* orthorhombic InN₃Sc₂ (space group Immm, no. 71), (001) surface plane, film 9.6 angstroms in thickness: DFT-LDA calculated band-gap energy 0.68 eV
* CuPt-ordered InAlP2 (space group R3m), (11-20) surface, 4.0 Å film: HSE06@PBE calculated band-gap energy 2.80 eV; vs lab value: Al0.5In0.5P (alloy, F-43m): smallest direct gap = 2.61 eV (film, 6e+17 carriers per cm³, p-type cladding layer in laser structure, photoreflectance)
* delta-CdI₂O₆: DFT-LDA calculated band-gap energy 2.87 eV
* MoSSe (space group P-3m1), sheet, 3 layers: PBE+D3(BJ) calculated band-gap energy 0.71 eV; vs lab value: MoSSe (P3m1): band gap = 1.96 eV (film, 1 layer, 13 K, scanning tunnelling spectroscopy)
* CaMg2Sb2 (space group P-3m1): DFT (PBE) calculated band-gap energy 0.82 eV
* low cristobalite (O₂Si), (100) surface plane, film 5.0 angstroms in thickness: SCAN calculated band-gap energy 6.37 eV; vs lab value: bulk O2Si (amorphous, fused silica): band gap = 9.0 eV (298 K)
* orthorhombic ordered W₀.₅Mo₀.₅O₂ (space group Cmmm, no. 65), (010) surface plane, film 10.5 angstroms in thickness: DFT (PBE) calculated band-gap energy 0.00 eV
* trigonal Al₂AsGaP₂ (space group P3m1, no. 156), (11-20) surface plane, film 3.9 angstroms in thickness: HSE06@PBE calculated band-gap energy 2.74 eV
* monoclinic GaSSbSe₂ (space group Pm, no. 6): DFT (PBE) calculated band-gap energy 0.62 eV
* Bi₄S₉Sb₂, 2D sheet: HSEsol calculated band-gap energy 1.22 eV
* monoclinic ordered W₀.₅Mo₀.₅SSe (space group Cm, no. 8): LDA (VWN) calculated band-gap energy 0.79 eV; vs lab value: W0.5Mo0.5SSe (alloy, P63/mmc): optical gap = 1.74 eV (nanostructure, UV-Vis absorbance)
* orthorhombic KRbS₃ (space group Cmc2₁, no. 36), (100) surface plane, film 11.0 angstroms in thickness: HSE06@PBE calculated band-gap energy 2.47 eV
* AuAg (space group P-6m2): DFT (PBE) calculated band-gap energy 0.00 eV
* orthorhombic ordered Ga₀.₈Al₀.₂Sb (space group Imm2, no. 44), (100) surface plane, film 6.6 angstroms in thickness: DFT (PBE) (remark: doubtful: the gap is so narrow that the bands may be crossed or inverted) calculated band-gap energy 0.14 eV; vs lab value: Ga0.8Al0.2Sb (alloy, F-43m): band gap = 0.94 eV (300 K, cast ingot, p-type 8.6e17 to 2.8e18 cm-3, optical)
* B27 SiTi, (010) surface plane, film 10.9 angstroms in thickness: DFT (PBE) calculated band-gap energy 0.00 eV; vs lab value: bulk SiTi (Pnma): band gap = 0 eV (metallic, no gap)
* In4S5Se (space group C2): vdW-DF-cx calculated band-gap energy 0.00 eV
* trigonal C₂SiTi (space group P3m1, no. 156), (11-20) surface plane, film 9.7 angstroms in thickness: DFT (PBE) calculated band-gap energy 0.97 eV
* trigonal C₃Ta₂Zr (space group P-3m1, no. 164): DFT (PBE) calculated band-gap energy 0.00 eV
* monoclinic HfSe₄Sn (space group P2/m, no. 10), 2D sheet, 1-layer-thick film: RPBE calculated band-gap energy 0.00 eV
* GaLiTe₂, (11-20)-cut slab, approximately 11 Å thick, indexed in the ordered unit cell, with Se on the outermost Te sites: HSEsol calculated band-gap energy 1.43 eV
* Sn2Ge3Se2Te3 (space group Cm), (010) surface, 8.3 Å film: DFT (PBE) calculated band-gap energy 0.53 eV
* monoclinic As₂STe₂ (space group C2/m, no. 12): HSE06@PBE calculated band-gap energy 0.58 eV
* tetragonal N₃Ti₂Zr (space group I4/mmm, no. 139), (110) surface plane, film 8.7 angstroms in thickness: DFT (PBEsol) calculated band-gap energy 0.00 eV
* monoclinic Ag₂CO₃: r2SCAN+D3(BJ) calculated band-gap energy 0.83 eV; vs lab value: band gap = 2.36 eV (monoclinic, powder, UV-vis diffuse reflectance)